DFT results

- rhombohedral ordered AlTe₀.₅S₀.₅ (space group R3m, no. 160): OFR2 theoretical band gap 0.0 eV
- tetragonal NbIr₂Pt (space group P4/mmm, no. 123): r2SCAN theoretical band gap 0.0 eV
- monoclinic NaLa₂RbTe₄ (space group P2/m, no. 10): B3LYP theoretical band gap 2.8 eV
- orthorhombic ZrAuAl (space group Cmcm, no. 63): PBEsol theoretical band gap 0.0 eV
- monoclinic SrHfP₂O₈ (space group C2/m, no. 12): HISS theoretical band gap 7.6 eV
- monoclinic InGaAl₂P₃Sb (space group Cm, no. 8): M06-2X theoretical band gap 3.6 eV
- Cu3AsSe4 (space group I-42m): HSE06 (remark: doubtful) theoretical band gap 0.4 eV; vs experiment: band gap = 0.88 eV (298 K)
- CoTe2 (space group P-3m1): rMS-RPBEl theoretical band gap 0.0 eV; vs experiment: CoTe2 (Pnnm): band gap = 0 eV (a metal, no gap)
- inverse Heusler Fe₂CoSi, +1.5% biaxial strain parallel to (001), zero out-of-plane strain: HSE06 theoretical band gap 0.0 eV
- orthorhombic ordered Sc₀.₇₅In₀.₂₅N (space group Pmmm, no. 47): revPBE0 theoretical band gap 2.5 eV
- gallium nitride: HSE06 theoretical band gap 3.2 eV; vs experiment: band gap = 3.5 eV (bulk)
- trigonal NiPtBi₂ (space group P-3m1, no. 164): HSE06 theoretical band gap 0.0 eV